Computed values

[SCAN] cubic Laves phase PrPt₂: mean atomic volume = 19.1 Å3/atom [expt.: volume = 19.09 Å³/atom (diffraction)]
[QSGW] SrTa2O6 (space group Pnma), on the r2SCAN structure: theoretical smallest direct gap = 6.49 eV [expt.: band gap = 4.4 eV (orthorhombic)]
[HSE06+D3] MnP-type chromium arsenide (remark: in its own antiferromagnetic order): net magnetization = 0.00 μB/atom [expt.: CrAs (zincblende, F-43m): saturation moment per atom = 1.5 μB (film, 300 K, epitaxial on GaAs(001), field in plane, SQUID magnetometry)]
[r2SCAN meta-GGA] K₂CuNbS₄ (space group Fddd): formation energy = -1.24 eV/atom
[DD-RSH-CAM] shcherbinaite (vanadium(V) oxide), r2SCAN+rVV10 optimized structure: theoretical Eg = 4.48 eV [expt.: band gap = 2.1 eV]
[revPBE+D3] infinite-layer LaNiO₂: formation energy = -2.13 eV/atom
[HSE06+D3] ZnTa2O6 (space group P42/mnm) (remark: of the electrons alone, at long wavelengths): refractive index = 2.16, n_max − n_min = 0.0769
[B3LYP] CaZn2P2 (space group P-3m1), on the r2SCAN structure: theoretical Eg = 2.00 eV
[vdW-DF-cx] cubic tricobalt tetroxide: mean atomic volume = 9.2 Å3/atom [expt.: volume = 9.43 Å³/atom (301 K, diffraction)]
[r2SCAN meta-GGA] NaCl-type ytterbium arsenide: lattice parameter a = 5.776 angstrom [expt.: a = 5.698 Å (NaCl type)]
[AFQMC] alpha-AgGaO2 (space group R-3m), on the r2SCAN structure (remark: in a supercell of 12 atoms, carried to the infinite crystal by the RPA): mean atomic volume = 12.1 Å3/atom [expt.: AgGaO2 (Pna21): volume = 13.59 Å³/atom (293 K, diffraction)]
[r2SCAN+D4] diaspore (aluminium oxyhydroxide) (space group Pnma): formation energy = -2.54 eV/atom [expt.: formation enthalpy = -1000 kJ/mol, or -2.59 eV/atom (evaluated fit to measured solubilities and phase equilibria)]
[r2SCAN meta-GGA] Cu3CdTi4O12 (space group Im-3): lattice parameter a = 7.384 angstrom [expt.: a = 7.384 Å (ceramic)]
[HSE06+D3] ZnSeO3 (space group Pbca): theoretical smallest direct gap = 5.89 eV
[PBE0] NaBa₂Cu₃S₅ (space group C2/m): theoretical Eg = 2.40 eV
[r2SCAN meta-GGA] CaZn₂ (space group Imma): formation energy = -0.32 eV/atom [expt.: formation enthalpy = -22.5 kcal/mol (298 K)]
[vdW-DF2] D-type erbium(III) sulfide: lattice parameter a = 10.272 angstrom, b lattice parameter = 4.069 angstrom, lattice parameter c = 18.011 angstrom, ∠(a, c) = 98.61 degrees
[revTPSS] orthorhombic perovskite NaOsO₃: G_iso = 91.5 GPa, polycrystalline elastic modulus E = 229 GPa, aggregate Poisson's ratio = 0.252, elastic stiffness constant C11 = 275 GPa, elastic stiffness constant C12 = 65.2 GPa, elastic stiffness constant C13 = 139 GPa
[HSE06 hybrid DFT] NaAsS₂ (space group P2₁/c): theoretical smallest direct gap = 2.02 eV [expt.: band gap = 2.23 eV]
[RPA] aragonite-type lead carbonate, geometry: r2SCAN: formation energy = -1.48 eV/atom [expt.: formation enthalpy = -700 kJ/mol (cerussite, 298 K)]
[vdW-DF-cx] potassium triborate (space group P2₁/c): formation energy = -2.48 eV/atom [expt.: K2B6O10 (phase not stated): formation enthalpy = -1107.4 kcal/mol (polycrystal, 298 K, solution calorimetry)]
[r2SCANh] 2H-SnS2 (space group P-3m1) (remark: the highest polar mode's): Γ-point TO mode frequency = 350 cm-1
[MS2] Na₂Zn₃(SeO₃)₄ (space group C2/c): mean atomic volume = 14.3 Å3/atom [expt.: volume = 14.16 Å³/atom (293 K, diffraction)]
[HSEsol] BaNd₂ZnO₅ (space group I4/mcm): εs = 23.2 [expt.: static permittivity = 22.6 (ceramic, at 8.9 GHz)]
[optB86b-vdW] dimorphite (tetraarsenic trisulfide): lattice parameter a = 9.025 angstrom, b lattice parameter = 7.911 angstrom, lattice parameter c = 10.202 angstrom [expt.: a = 11.21, b = 9.9, c = 6.58 Å (diffraction, on the paper's own axes)]
[r2SCAN+D3] bismuthinite (bismuth(III) sulfide): elastic stiffness constant C33 = 67.9 GPa, elastic stiffness constant C44 = 33.8 GPa, elastic stiffness constant C66 = 6.7 GPa
[DFT (PBEsol)] rocksalt vanadium monoxide (space group Fm-3m): mean atomic volume = 9.2 Å3/atom [expt.: volume = 8.57 Å³/atom (diffraction)]
[revPBE] L12 TmPt₃: mean atomic volume = 17.4 Å3/atom [expt.: volume = 16.48 Å³/atom (diffraction)]
[optB88-vdW] trinickel boride (space group Pnma): formation energy = -0.23 eV/atom [expt.: formation enthalpy = -88.9 kJ/mol, or -0.23 eV/atom (orthorhombic, 298 K)]
[BEEF-vdW] B1 lead telluride: formation energy = -0.42 eV/atom [expt.: formation enthalpy = -70.6 kJ/mol (at 298 K)]
[DFT (PBE)] β-brass (CuZn) (space group Pm-3m): elastic stiffness constant C33 = 122 GPa, elastic stiffness constant C44 = 86.7 GPa, elastic stiffness constant C66 = 86.7 GPa [expt.: C44 = 82 GPa (B2, single crystal, 298 K)]
[DFT (PBEsol)] Cr₃B₄ (space group Immm): mean atomic volume = 7.8 Å3/atom [expt.: volume = 8.20 Å³/atom (diffraction)]